First-principles data

With r2SCAN meta-GGA, we obtain for Au2ZnGeSe4 (space group I-42m) (remark: without LO-TO splitting) a top zone-centre optical mode of 254 1/cm.

Calculations on Hf4SnPbAs6 (space group I-42m) (+1.6% biaxial strain in the (100) plane) with OFR2 (remark: doubtful) yield a density of states N(E) averaged over approximately EF ± 0.4 eV of 0.406 states/eV per atom.

When unstrained MgTa2O6 (P42/mnm) is measured, the band gap is 4.28 eV (absorption edge in optical transmission). With optB88-vdW, we obtain for trirutile-type MgTa2O6 ((001)-plane biaxial strain: -1.5%) a theoretical VBM–CBM gap of 3.0 eV.

With r2SCAN meta-GGA, we obtain for CsLiNiF6 (space group P312) (remark: doubtful) a harmonic average of the effective mass of holes over crystal directions of 7.482 mₑ.